[r²SCAN+D3(BJ)] C5H5NTe3 (space group P-1), +1.2% biaxial strain parallel to (001): lattice constant a = 4.519 Å, lattice constant b = 7.294 Å, lattice constant c = 13.47 Å, density = 3.633 g/cm³, mean distance to the nearest neighbour = 1.396 Å, shortest distance from C to its first shell of neighbours = 1.086 Å
[GAM] PdCu2Zn2 (space group R-3m): volume = 14.1 Å³/atom
[HSE06] wurtzite zinc telluride, -2.4% biaxial strain in (10-10), no Poisson relaxation: mean electron mass = 0.20 m_e; vs experimental value: unstrained ZnTe (cubic, F-43m): electron mass = 0.122 m_e
[PBEsol] W2Ru7Ni (space group P3m1): density of states within about 0.2 eV of the Fermi level = 0.901 states/eV per atom
[r²SCAN+D4+SOC] GaAl5P5As (space group P1): hole mass (harmonic mean over directions) = 0.335 m_e
[r²SCAN] NiFr2H4 (space group I4/mmm), under 1.5 GPa pressure: reflectance at 589 nm = 11.44 %, refractive index at 589 nm = 1.991, extinction coefficient at 589 nm = 0.214, refractive index at 193 nm = 1.896, extinction coefficient at 193 nm = 0.460
[PBEsol] pyrite-type SiN2, +2.4% [001] uniaxial strain, lateral dimensions fixed: energy relative to the unstrained cell = 8.958 meV/atom, uniaxial stress, positive in tension = 16.00 GPa
[HSE12] Li3YAs2 (space group P-3m1), on the lattice of Li3AcAs2: calculated smallest direct gap = 2.130 eV, hole mass (harmonic mean over directions) = 0.296 m_e
[HSE06] ordered LaTa0.5Nb0.5O4 (space group P2), +1.5% shear deformation between [100] and [010]: calculated band gap = 5.15 eV
[PET-OMat-S (machine-learned potential)] Fe3W2Sb (space group P63/mmc): shear modulus (Hill average) = 77.68 GPa, Young's modulus (Hill average) = 207.3 GPa, elastic constant C11 = 357.2 GPa, elastic constant C12 = 187.0 GPa, elastic constant C13 = 136.2 GPa, elastic constant C33 = 275.3 GPa
[PBEsol] AgRh2 (space group P-3m1), fixed Rh2Pd cell: mean distance to the nearest neighbour = 2.619 Å, mean distance from the Ag site to its 12 nearest neighbours = 2.723 Å
[mBEEF] Hg4CdMg2Te7 (space group R3m) (remark: doubtful: it includes the strain energy of another functional's geometry): energy of formation = -0.52 eV/atom
[r²SCAN] SrTi2HfO6 (space group P4/mmm), at 4 GPa: lattice constant a = 3.853 Å, lattice constant c = 7.605 Å, density = 6.734 g/cm³, mean distance to the nearest neighbour = 2.050 Å, shortest distance from Sr to its first shell of neighbours = 2.725 Å, longest distance from Sr to its first shell of neighbours = 2.885 Å
[PBEsol] Pt3AuGa4 (space group P4/mmm): density of states within about 0.2 eV of the Fermi level = 0.319 states/eV per atom
[PET-OMAD-S (machine-learned potential)] Ti2YN3 (space group I4/mmm): energy of formation = -1.75 eV/atom
[HSE06] ScSb2 (space group P4/nmm): energy of formation = -0.59 eV/atom
[optPBE-vdW] BiCaF6 (space group P-3) (remark: doubtful: it includes the strain energy of another functional's geometry): energy relative to the R-3 order = 109.5 meV/atom
[r²SCAN+SOC] Si (space group R-3m) (remark: doubtful): mean Fermi velocity = 15.65 10⁵ m/s
[HSE06] MgTl2CdF6 (space group P4/mmm), at 3 GPa: volume = 15.2 Å³/atom
[HSE06] Lu2Pb2O7 (space group Fd-3m), at 4 GPa: calculated band gap = 2.31 eV
[TM] Cu3Mg (space group Pmmn) (remark: doubtful: it includes the strain energy of another functional's geometry): energy of formation = -0.01 eV/atom
[PET-OMAD-S+D3(BJ) (machine-learned potential)] ordered TiSnS3.5Se0.5 (space group P3m1): bulk modulus = 49 GPa
[rVV10] AgSb2Br12 (space group P-1), +2.4% biaxial strain parallel to (001): calculated band gap = 0.00 eV
[r²SCAN+rVV10] Mo2TiWS8 (space group Imm2): energy of formation = -1.09 eV/atom
[r²SCAN] TiCo2Si6 (space group P-3m1), -3% biaxial strain in the (11-20) plane: volume = 13.4 Å³/atom
[PBEsol] AlCo2W (space group Fm-3m): density = 11.10 g/cm³, mean distance to the nearest neighbour = 2.519 Å, lattice constant a = 5.816 Å, mean distance from the W site to its 8 nearest neighbours = 2.519 Å
[r²SCAN] GaOsO4 (space group P21/c), +0.5% biaxial strain parallel to (100): longest distance from Os to its first shell of neighbours = 1.990 Å, strain normal to the (100) plane = -0.384 %
[PET-OMAD-S (machine-learned potential)] Lu2AsTe (space group P-6m2): shear modulus (Hill average) = 26.40 GPa, Young's modulus (Hill average) = 69.01 GPa, highest zone-centre vibration of the computed cell = 178.8 cm⁻¹, energy relative to the P63/mmc order = 69.09 meV/atom, Poisson's ratio (Hill average) = 0.307, longitudinal speed of sound in a polycrystal = 3.211 km/s
[r²SCAN] FeSi-type AlPt: volume = 14.5 Å³/atom
[LDA] chalcopyrite magnesium silicon diphosphide: volume = 20.5 Å³/atom; vs experimental value: volume = 20.65 Å³/atom (diffraction)
[r²SCAN] GaHgMn4C2 (space group P-6m2), AFM, alternating (11-20) planes: net moment = 0.00 μB/atom
[BLYP] GaCuSi2O6 (space group R3), +1% biaxial strain parallel to (0001): energy relative to the unstrained cell = 2.672 meV/atom, mean in-plane stress, positive in tension = 4.277 GPa